Simulation summary

W₂Ca₃N₆ (I4/mmm), -3.6% biaxial strain in the (001) plane | MS2 | N(E) within ~0.4 eV of EF 0.101 states/eV per atom
TiSnS₂Se₂ (P3m1) | rVV10 | atomic volume 23.5 Å³/atom
RhNb (P4/mmm), +0.8% biaxial strain in the (100) plane | r2SCAN | atomic volume 15.8 Å³/atom [measured: unstrained RhNb (P4/mmm): volume 15.38 Å³/atom (diffraction)]
GaZnBa (C2/m) | PBEsol | atomic volume 24.4 Å³/atom
CuLi₅O₄ (C2/m), -0.5% biaxial strain in the (100) plane | HSE06 | computed VBM–CBM gap 2.76 eV
MgBaN₄ (C2) | r2SCAN | computed VBM–CBM gap 0.00 eV
Sn₃PbSe₄ (Cmmm) | r2SCAN-L | atomic volume 28.2 Å³/atom
NiPt₂Nb (I4̄m2) | PET-OMat-S (machine-learned potential) | bulk modulus 231 GPa
ZnCdO₂ (Pmc2₁) | PBEsol | lowest optical phonon frequency at Γ (imaginary shown as negative) 53.12 cm^-1 | average lattice thermal conductivity at 300 K 10.30 W/m-K | isotopically pure lattice thermal conductivity κ_pure at 300 K, averaged over x, y and z 10.78 W/m-K
PbAl2S4 (I422) | PET-OMat-S (machine-learned potential) | Hill shear modulus 16.05 GPa | aggregate Young's modulus Y (VRH) 42.15 GPa | single-crystal elastic constant C11 50.21 GPa | single-crystal elastic constant C12 29.55 GPa | single-crystal elastic constant C13 19.09 GPa | single-crystal elastic constant C33 113.5 GPa
SnIr (Pnma), on the lattice of IrGe | r2SCAN | N(E) within ~0.4 eV of EF 0.463 states/eV per atom | max. Γ phonon freq. (computed cell) 279.5 cm^-1
SnBa₄SiS₈ (Pm) | PET-OMat-S (machine-learned potential) (remark: doubtful: the cell and its end members may not have kept one structure) | excess enthalpy over a mechanical mixture of P21/m Ba₂SiS₄ and P21/m Ba₂SnS₄ 7.329 meV/atom